Calculated properties

Sn2Si5Ge (P3m1), In substituting for Ge, 1 in 4
functional: PBE
remark: doubtful
mean density of states in a window of roughly ±0.4 eV centred on E_F: 0.112 states/eV per atom

SnS2 (I-42d), (110)-oriented surface, 9.7 Å thick layer
functional: PBEsol
γ_surf: 0.60 J m-2

Cs2SiF6 (Fm-3m), (110)-oriented surface, 9.4 Å thick layer
functional: PBEsol
valence band maximum below the vacuum level: 7.83 eV

Ga2AlP2As (Imm2), neutral gallium vacancy (V_Ga) (next to 4 P), 30-site supercell, all Δμ = 0 relative to the elemental phases
functional: PBEsol
formation energy: 4.41 eV

GeSiCSn (R3m)
functional: PBE
mean density of states in a window of roughly ±0.4 eV centred on E_F: 0.061 states/eV per atom

Sr2CuO3 (Immm)
functional: PBEsol
cell volume per atom: 14.2 A^3/atom
observed: volume 14.54 Å³/atom (diffraction)

InBAlAs3 (Imm2), neutral interstitial aluminum (Al_i), 30-site supercell, all Δμ = 0 relative to the elemental phases
functional: MACE-MPA-0 (machine-learned potential)
formation energy: 1.12 eV

Ga3Al3PSb5 (P3m1), Zn substituting for Al (site 2 of 3), 1 in 9
functional: MACE-MPA-0 (machine-learned potential)
ΔE_sub: 0.23 eV

SiGe4C7 (Cm)
functional: LDA
remark: doubtful: it includes the strain energy of another functional's geometry
ΔE_f: 0.84 eV per atom

ordered Sr0.5Ca0.5F2 (R-3m), indium on the calcium site (In_Ca), -1.5% (0001) biaxial strain ({111} of the parent cubic lattice), 1 out of 4 replaced
functional: PBE
theoretical largest energy gap near the Fermi level: 3.879 eV
theoretical E_LUMO − E_HOMO: 0.147 eV

CsCl-type LiPb, neutral lithium vacancy (V_Li), calculated in a cell of 32 atoms
functional: PBE
mean density of states in a window of roughly ±0.4 eV centred on E_F: 0.380 states/eV per atom

ordered Hf0.5Ti1.5N (Amm2), (010)-oriented surface, 10.4 Å thick layer
functional: PBEsol
mean density of states in a window of roughly ±0.2 eV centred on E_F: 0.745 states/eV per atom

ordered SnSe0.5Te0.5 (C2/m), atomically thin sheet, thickness 1 layer
functional: rev-vdW-DF2
valence band maximum below the vacuum level: 4.33 eV

orthorhombic ZnGeN2 (Pna21), (100)-oriented surface, 8.2 Å thick layer
functional: LDA
remark: doubtful: it includes the strain energy of another functional's geometry
γ_surf: 2.03 J m-2

Zr5Te4 (I4/m), (110) surface, 15.2 Å film
functional: r²SCAN
mean density of states in a window of roughly ±0.2 eV centred on E_F: 0.560 states/eV per atom

Ga3As2Sb (I-4m2), (100) surface, 10.3 Å film
functional: PBEsol
γ_surf: 0.63 J m-2

RbO3Br (R3m), (11-20)-oriented surface, 12.3 Å thick layer
functional: PBE0@PBE
electron affinity (EA): 1.60 eV

YSc2InN4 (I-4m2), (100)-oriented surface, 11.6 Å thick layer
functional: HSE06
electron affinity (EA): 2.22 eV

Ba2TiTaO6 (P4/mmm)
functional: PBEsol
mean density of states in a window of roughly ±0.4 eV centred on E_F: 0.219 states/eV per atom

CaInAl2As (P3m1), (11-20)-oriented surface, 8.8 Å thick layer
functional: PBE
WF: 3.42 eV

NiTi, (010)-cut slab, with a thickness of about 10 Å
functional: PBEsol
length of lattice vector a: 2.875 Å
cell parameter along the b axis: 4.759 Å
average nearest-neighbor distance ⟨d_NN⟩: 2.434 Å
thickness between the outermost atoms: 7.820 Å

ordered Cd0.25Hg0.75Te (Pmm2), neutral interstitial tellurium (Te_i), calculated in a cell of 32 atoms
functional: PBEsol
theoretical E_LUMO − E_HOMO: 0.028 eV

TiSi (Cmmm)
functional: r²SCAN
length of lattice vector a: 3.633 Å
cell parameter along the b axis: 4.160 Å
cell length c: 3.807 Å

TiTaGe2Si2 (C2), (100)-oriented surface, 8.5 Å thick layer
functional: PBEsol
γ_surf: 1.91 J m-2